Computed values

* GdYPd6In [P3m1]: MACE-MPA-0 (machine-learned potential) compression modulus 99 GPa
* CoTa2Se6 [C2/m]: PBEsol+DMFT largest paramagnetic-state d-shell local moment at long times 0.959 μ_B, largest equal-time local magnetic moment of any d shell 1.500 μ_B, effective mass enhancement 3.238
* Ga2AlAsTe3 [Cm], (010) surface, 6.1 Å film: MS0 calculated minimum direct band gap 0.226 eV
* Ru4NiSi5 [C2/m], (100) surface, 17.6 Å film: HISS (remark: doubtful: it includes the strain energy of another functional's geometry) surface formation energy 1.71 J/m²
* Zn2In2GaGe [P1]: SOGGA11 mean atomic volume 21.2 Å³/atom
* Ag2Al [C2/m], (100) surface, 4.9 Å film: DFT-r2SCAN surface formation energy 1.07 J/m²
* FeCoHfSi2 [I-4m2], point defect Co_Fe^0, 25-atom supercell, referenced to the pure elements: DFT-PBEsol energy of formation -0.30 eV
* In2GaAs2Sb [Pm]: DFT-r2SCAN E_f -0.32 eV per atom
* CuInSTe [Cc], point defect Sb_Te, 1-in-8 replacement: r2SCAN+SOC (remark: doubtful: it includes the strain energy of another functional's geometry) ΔE_sub 1.02 eV
* Zr2TiSe6 [P-3m1], vanadium-for-Zr substitution, 1-in-8 replacement: B3LYP total spin moment per cell 1 μ_B, highest spin moment of any atom 1.602 μ_B
* tetragonal Pt3Al [P4/mbm], point defect As_Al, 1-in-8 replacement: DFT-HSE06 ΔE_sub 2.40 eV
* alpha-PbO2-type SnO2 [Pbcn], (110) surface, 11.0 Å film: vdW-DF-cx calculated band gap 1.27 eV; vs observed: SnO2 (Pbcn): band gap 3.74 eV (film, optical transmission)